DFT results

With DFT-HSE06, we obtain for orthorhombic Ce4PdO9 [No. 69] a calculated electronic band gap of 2.3 eV. Calculations on LiPr2TaO6 [P21/c] with DFT-r2SCAN yield an average volume per atom of 13 Å³ per atom. With r²SCAN+rVV10, we obtain for orthorhombic RbTaW4S10 [No. 38] a calculated density of 5.78 g cm⁻³, a formation energy with respect to competing phases of -18 meV/atom and a cohesive energy of 5.66 eV/atom. In experiments on WSi2 (I4/mmm), the shear modulus is 204 GPa and the Young's modulus is 438 GPa (tetragonal). Calculations on alpha-WSi2 with DFT-r2SCAN yield a shear elastic modulus of 208 GPa and a tensile modulus of 482 GPa. Calculations on tetragonal Ti2MnRu3Si2 [No. 115] with DFT-r2SCAN yield an E_form of -0.8 eV/atom. With DFT-r2SCAN, we obtain for orthorhombic UOs2SiC [No. 63] a total magnetic moment per atom of 0.0 μ_B/atom. Calculations on rhombohedral NaBa4Lu3H6O6 [No. 148] with DFT-r2SCAN yield an E_form of -2.1 eV/atom. With r²SCAN+rVV10, we obtain for K5Na13Ba9O18 [P31m] a total magnetic moment per atom of 0.0 μ_B/atom. Calculations on Ag3PdIn2(SO4)6 [P-1] with r²SCANh yield an E_form of -1.3 eV/atom. With r²SCAN+rVV10, we obtain for trigonal In2GaTe3 [No. 164] an average volume per atom of 34 Å³ per atom. Calculations on the (001) surface of BaGa2ZrO6 [P-1] with the study of adsorption in HSE06+D4 (starting from r²SCAN's structures) yield a ΔE_F* (HSE06+D4) of 2.25 eV. With DFT-r2SCAN, we obtain for MoIrPt2 [I4/mmm] an E_form of -0.2 eV/atom.